| formula | symmetry | case | theory | remark | calculated electronic band gap [eV] | experimental value |
|---|---|---|---|---|---|---|
| Ca2ZnNSb | P21/m | +0.5% biaxial strain in the (100) plane | optB88-vdW | - | 0.33 | - |
| SiS2 (silicon(IV) sulfide) | C2221, #20 | - | rev-vdW-DF2 | - | 2.49 | - |
| NbTa2Fe3 | P4/mmm, #123 | - | r2SCAN | - | 0.00 | - |
| Cd2Ga2Sn3 | P-1, #2 | P-1 ordering, 50% unlike pairs | HSE12 | - | 0.00 | - |
| Cd3Be2Se4Te | R3m, #160 | - | HISS | - | 1.25 | - |
| KCdCO3F | P-6m2 | - | PBE0 | - | 4.38 | optical gap = 5.46 eV (powder, UV-vis diffuse reflectance) |
| ZrTaNbMoS8 | Pmm2, #25 | - | HSE12s | - | 0.00 | - |
| Sr2TaNO3 | Immm, #71 | +3% (001) biaxial strain, out-of-plane dimension fixed | revTPSS | - | 0.72 | - |
| fluorite-type palladium dihydride | - | - | r2SCAN | - | 0.00 | - |
| PtZn2Ge | P63/mmc | - | mTASK | - | 0.00 | - |
| WPd4 | I4/m, #87 | using the WNi4 cell parameters | HSE06 | - | 0.00 | - |
| Se | C2221 | - | evGW0@r²SCAN | - | 1.77 | Se (gray, helical chains, P3121): band gap = 1.84 eV |
| γ-MoC | P-6m2 | - | GW (G0W0@PBEsol) | - | 0.00 | MoC (NaCl type, Fm-3m): band gap = 0 eV (a metal, no gap) |
| SOI2 | P21/m, #11 | - | v2-sregTM | - | 1.37 | - |
| Sc4In4Te7Se | R3m | - | HSE06 | doubtful: the gap is so narrow that the bands may be crossed or inverted | 0.10 | - |
| Sr2Ni2As2N | C2/m | -1% uniaxial strain along [001] | HISS | - | 0.00 | - |